Compound; Space group; Case; Theory; Result; measured
SnGe3; Fmm2; Sn_Ge⁰ center (next to 2 Ge and 2 Sn), cell size N_atoms = 32; GGA-PBE; density of states within about 0.4 eV of the Fermi energy 0.101 states/eV per atom; -
Mg2Pr; Fd-3m; -; GGA-PBE; "density of states within about 0.4 eV of the Fermi energy 2.303 states/eV per atom; spin polarization near E_F 61.64 %; largest atomic spin magnetic moment 2.376 μB"; ordered moment = 2 μB (for Pr, neutron powder diffraction)
Si4C3Ge; P-4m2; F_i⁰ center, cell size N_atoms = 32; LDA; density of states within about 0.4 eV of the Fermi energy 0.153 states/eV per atom; -
Ta3Nb3C2N; P3; S_C center (site 2 of 2), x_S = 16.7%; optB88-vdW; density of states within about 0.4 eV of the Fermi energy 0.357 states/eV per atom; -